Formula & Symmetry & Case & Theory & Remark & Result & lab value \\
\hline
KYF$_{4}$ & No. 166 & +1.5% shear, axes [0001] and [1$\bar{1}$00] & DFT (PBE) & - & mean nearest-neighbour distance 2.316 Å; shortest F nearest-neighbour distance 2.159 Å; longest F–neighbour distance in the first coordination sphere 2.498 Å & - \\
Na3Au & Fm-3m & - & DFT (PBEsol) & - & average volume per atom 23.6 A^3/atom & - \\
BaSrTi$_{2}$O$_{6}$ & No. 123 & - & DFT (PBEsol) & - & average volume per atom 12.2 A^3/atom & - \\
perovskite SrVO$_{3}$ & - & alternating spin-up and spin-down (111) planes & DFT (PBE) & - & calculated density 5.396 g/cc; mean nearest-neighbour distance 2.089 Å & - \\
PbCdTe2 & R3m & - & DFT (LDA) & - & directionally averaged hole effective mass (harmonic mean) 0.418 m0 & - \\
LiSe$_{2}$O$_{2}$Cl & No. 44 & - & PBEsol+D3(BJ) & - & average electron effective mass 1.42 m0 & - \\
Li$_{2}$Mg & No. 63 & - & PET-OMat-S (machine-learned potential) & - & G$_{VRH}$ 8.13 GPa; aggregate Young's modulus Y (VRH) 21.46 GPa; Poisson's ratio (Voigt–Reuss–Hill average) 0.320; speed of sound (longitudinal, polycrystalline) 5.438 km/s; polycrystalline transverse sound velocity 2.797 km/s; θ$_{D}$ from the mean sound velocity 341.6 K & - \\
SnSiO$_{4}$ & No. 31 & -0.5% (001) biaxial strain & PET-OMat-S (machine-learned potential) & - & average volume per atom 10.2 A^3/atom & - \\
wurtzite ZnSe & No. 186 & - & PET-OMat-S+D3(BJ) (machine-learned potential) & - & θ$_{D}$ from the mean sound velocity 266.9 K & ZnSe (cubic, F-43m): Debye temperature 273 K (300 K) \\
PbGe & No. 216 & +2.25% (110) biaxial strain & DFT (PBE) & - & calculated density 6.776 g/cc; mean nearest-neighbour distance 2.802 Å; shortest Pb nearest-neighbour distance 2.802 Å; longest Pb–neighbour distance in the first coordination sphere 2.827 Å; out-of-plane strain normal to (110) -1.270 % & - \\
Al2Ni & P-3m1 & - & DFT (r2SCAN) & - & electronic density of states near the Fermi level (within about 0.2 eV) 0.359 states/eV per atom; average v$_{F}$ 6.611 10⁵ m/s & - \\
Fe$_{3}$Pt$_{4}$Ni$_{5}$ & No. 38 & - & PET-OMat-S (machine-learned potential) & - & G$_{VRH}$ 87.73 GPa; aggregate Young's modulus Y (VRH) 219.9 GPa & - \\
CuTaS$_{3}$ & No. 62 & +2% (001) biaxial strain & SevenNet-0 (machine-learned potential) & - & average volume per atom 20.7 A^3/atom & unstrained CuTaS3 (Pnma): volume 19.80 Å³/atom (diffraction) \\
rock-salt CdTe & No. 225 & - & RPBE & - & average volume per atom 30.3 A^3/atom & CdTe (F-43m): volume 34.01 Å³/atom (diffraction) \\
anti-rutile Ti$_{2}$N & - & - & DFT (PBE) & - & heat of formation -1.33 eV per atom & formation enthalpy -397.4 kJ/mol (handbook value quoted as experimental) \\
Li2NbBiO6 & R3 & - & DFT (PBEsol) & - & average volume per atom 11.8 A^3/atom & - \\
VMn$_{2}$Hf & No. 225 & - & DFT (PBE) & - & net spin moment 0.12 μ_B/atom & - \\
CrFePt2Ni4 & #47 & - & DFT (PBEsol) & - & theoretical E$_{gap}$ 0.00 eV & - \\
HfZrTi$_{2}$O$_{8}$ & No. 12 & -0.5% (100) biaxial strain & DFT (PBE) & - & directionally averaged hole effective mass (harmonic mean) 1.982 m0 & - \\
Rb$_{2}$Zn$_{3}$GeAs$_{4}$ & No. 21 & +1% (001) biaxial strain & DFT (PBEsol) & - & cell parameter a 5.813 Å; cell length b 14.70 Å; lattice parameter c 5.701 Å; calculated density 5.040 g/cc; mean nearest-neighbour distance 2.730 Å; shortest Zn nearest-neighbour distance 2.548 Å & - \\
MgInAlO$_{4}$ & No. 160 & - & DFT (PBE) & - & elastic stiffness c13 106.1 GPa; elastic stiffness c33 252.4 GPa; elastic stiffness c44 69.89 GPa; Poisson's ratio (Voigt–Reuss–Hill average) 0.313; speed of sound (longitudinal, polycrystalline) 7.163 km/s; polycrystalline transverse sound velocity 3.736 km/s & - \\
Pb$_{2}$ZrTiO$_{6}$ & No. 38 & -2.25% (001) biaxial strain & PBE+U & - & theoretical direct band gap 2.259 eV & - \\
Mn$_{5}$O$_{8}$ & No. 12 & uniaxial strain ε = -3.6% along [010] & DFT (PBEsol) & doubtful: this method may have relaxed the cell to another structure than the given one & longest O–neighbour distance in the first coordination sphere 2.072 Å; average Poisson strain 1.101 % & - \\
CaMnO$_{3}$ & No. 62 & - & DFT (r2SCAN) & not the ground state & net spin moment 0.60 μ_B/atom & - \\
Sr2RuPbO6 & I4/m & on the lattice of Sr2RuSnO6 & DFT (PBE) & - & electronic density of states near the Fermi level (within about 0.2 eV) 0.231 states/eV per atom; spin polarisation in the vicinity of the Fermi level -72.82 %; largest local magnetic moment (spin contribution) 1.643 μB & - \\
BiScO$_{3}$ & No. 221 & - & DFT (PBE) & - & average volume per atom 13.5 A^3/atom & BiScO3 (C2): volume 13.73 Å³/atom (diffraction) \\
AgCuMn$_{2}$Sb$_{2}$ & No. 115 & - & DFT (PBEsol) & - & average volume per atom 17.6 A^3/atom & - \\
SnSi2O6 & C2 & +1.2% biaxial strain in the (010) plane & mBJ & - & theoretical E$_{gap}$ 5.27 eV & - \\
θ-Al2O3 & C2/m & -1% biaxial strain in the (001) plane & HSE06@PBE & - & theoretical E$_{gap}$ 6.60 eV & unstrained Al2O3 (θ, C2/m): band gap 7.4 eV \\
Sc$_{3}$Al$_{5}$N$_{8}$ & No. 8 & constrained to the Ga$_{3}$Al$_{5}$N$_{8}$ lattice & DFT (PBE) & - & average electron effective mass 1.00 m0 & - \\
Fe$_{5}$Ni & No. 65 & - & DFT (r2SCAN) & - & net spin moment 2.28 μ_B/atom & - \\
BaSrHf2O6 & P4/mmm, #123 & (100) in-plane biaxial strain of +2% & DFT (PBEsol) & doubtful & directionally averaged hole effective mass (harmonic mean) 1.224 m0; strain energy 12.75 meV/atom & - \\